Q: What does LAK give for tetragonal Ti2CdN2 (P4mm, No. 99)?
A: The volume is 17.3 Å³ per atom.

Task: estimate the DFT-PBE result for Sc2In2AlN5 (R3m) (+1.2% biaxial strain in the (0001) plane).
Answer: volume 11.8 Å³ per atom

Task: estimate the DFT-PBE result for rhombohedral Cu2MgMn3O8 (R-3m, No. 166).
Answer: volume 10.3 Å³ per atom

Task: estimate the DFT-PBE result for tetragonal Sr2RuSnO6 (I4/m, No. 87) (under uniaxial strain of +0.75% in the [110] direction) (remark: not the ground state).
Answer: volume 13.2 Å³ per atom

Q: What does DFT (LDA) give for orthorhombic BiSbS3 (Immm, No. 71) (remark: doubtful: it relaxed to a cell whose proportions differ from the given one's by over 8%)?
A: The volume is 23.6 Å³ per atom.

Task: estimate the DFT (r2SCAN) result for orthorhombic TaMo (Cmmm, No. 65).
Answer: volume 16.8 Å³ per atom

Task: estimate the PW91 result for AuInSe2 (I4/mcm).
Answer: volume 24.0 Å³ per atom

Task: estimate the DFT (LDA) result for hexagonal Cr6GaBi (P-6m2, No. 187) (remark: doubtful).
Answer: volume 13.1 Å³ per atom

Task: estimate the DFT-PBEsol result for trigonal AuAlSe2 (P3m1, No. 156).
Answer: volume 24.7 Å³ per atom

Q: What does DFT-PBEsol give for shandite Ni3Sn2S2 (at p = 15 GPa)?
A: The volume is 14.0 Å³ per atom.
Experimentally, Ni3Sn2S2 (R-3m) at ambient pressure has a volume of 16.25 Å³/atom (diffraction).

Task: estimate the r²SCAN+D3(BJ) result for tetragonal B3P2As (I-4m2, No. 119) (under uniaxial strain of +0.5% in the [100] direction).
Answer: volume 12.2 Å³ per atom

Q: What does DFT-PBE give for cubic NiFe (Pm-3m, No. 221)?
A: The volume is 11.7 Å³ per atom.
When NiFe (P4/mmm) is measured, the volume is 11.49 Å³/atom (diffraction).

Q: What does r²SCAN+D4 give for post-perovskite gallium oxide?
A: The volume is 9.1 Å³ per atom.
In experiments on Ga2O3 (C2/m), the volume is 10.44 Å³/atom (273 K, diffraction).

Q: What does DFT-PBE give for monoclinic Co4HfZrSi4 (C2/m, No. 12) (+1% isotropic strain within the (100) plane)?
A: The volume is 13.6 Å³ per atom.

Q: What does DFT-PBEsol give for monoclinic Ta2O4Se (C2/m, No. 12) (at p = 6 GPa)?
A: The volume is 20.2 Å³ per atom.

Q: What does rVV10 give for 3R-MoSSe (R3m, No. 160)?
A: The volume is 19.8 Å³ per atom.

Task: estimate the DFT (r2SCAN) result for cubic AgSn (Pm-3m, No. 221).
Answer: volume 22.1 Å³ per atom

Task: estimate the PET-OMat-S (machine-learned potential) result for VNbS4 (P2/m).
Answer: volume 18.5 Å³ per atom

Task: estimate the DFT (r2SCAN) result for SnGe (P63mc) (-1.2% uniaxial strain along [0001]).
Answer: volume 28.5 Å³ per atom

Task: estimate the PET-OMAD-S+D3(BJ) (machine-learned potential) result for monoclinic In2Al2As2SbP (Pm, No. 6) (-2% isotropic strain within the (100) plane).
Answer: volume 24.9 Å³ per atom

Task: estimate the DFT (r2SCAN) result for Cd2GeSiO6 (R3) (+0.8% uniaxial strain along [0001]).
Answer: volume 10.9 Å³ per atom

Task: estimate the DFT-PBE result for cubic Pb2TiBiO6 (Fm-3m, No. 225) (at p = 4 GPa).
Answer: volume 14.3 Å³ per atom

Q: What does DFT-PBEsol give for gallium antimonide-I?
A: The volume is 28.6 Å³ per atom.

Task: estimate the PBE+D3(BJ) result for monoclinic HfSnP2I2 (Pm, No. 6).
Answer: volume 27.6 Å³ per atom

Task: estimate the DFT (r2SCAN) result for orthorhombic Ir2CoPtAl4 (Cmmm, No. 65).
Answer: volume 13.2 Å³ per atom

Task: estimate the PET-OMAD-S (machine-learned potential) result for Sr4In2PN (Amm2) (+2% uniaxial strain along [100]).
Answer: volume 29.3 Å³ per atom

Task: estimate the GFN1-xTB (tight binding) result for rhombohedral GeSi3 (R3m, No. 160) (-1% isotropic strain within the (0001) plane).
Answer: volume 22.2 Å³ per atom

Task: estimate the MACE-MPA-0 (machine-learned potential) result for hexagonal VHI (P6_3/mmc, No. 194) (at p = 6 GPa).
Answer: volume 20.4 Å³ per atom

Task: estimate the DFT (r2SCAN) result for tetragonal In2PAs (P-4m2, No. 115).
Answer: volume 27.1 Å³ per atom

Q: What does DFT (r2SCAN) give for hexagonal HfTiSbP (P-6m2, No. 187) (ordered, space group P3m1, 5% unlike pairs)?
A: The volume is 19.3 Å³ per atom.

Task: estimate the PET-OMat-S (machine-learned potential) result for trigonal GaAlN2 (P3m1, No. 156) (ordered, space group P3m1, 33% unlike pairs).
Answer: volume 11.2 Å³ per atom

Q: What does PET-OMat-S (machine-learned potential) give for tetragonal MnCuTe2 (P4/mmm, No. 123)?
A: The volume is 22.1 Å³ per atom.